How well do first-principles methods describe NiH2P2O6·6H2O (P21/c)?

Volume
- experiment: 9.17 Å³/atom (223 K, diffraction)
- calculated, r2SCAN+U+rVV10: 8.68 Å³/atom